Calculated properties

| Compound | Symmetry | Functional | Result | experimental value |
|---|---|---|---|---|
| trigonal Ge2Br | #164 | HSE06 with spin-orbit coupling | computed band gap 0.75 eV | - |
| hexagonal Ni2SbTe2 | #194 | r²SCAN | average volume per atom 21.7 A^3/atom | volume 20.63 Å³/atom (diffraction) |
| α-manganese(II) sulfide | #225 | r²SCAN | largest site-resolved magnetic moment 4.30 Bohr magnetons; saturation magnetic polarisation J_s 0.00 T; ferromagnetic stabilization energy relative to the lowest competing magnetic order -116 meV per magnetic atom | ordered moment 5 μB (α, for Mn, 4.2 K) |
| β-tin monosulfide | #63 | optB86b-vdW | average volume per atom 23.9 A^3/atom | SnS (Pnma): volume 24.19 Å³/atom (diffraction) |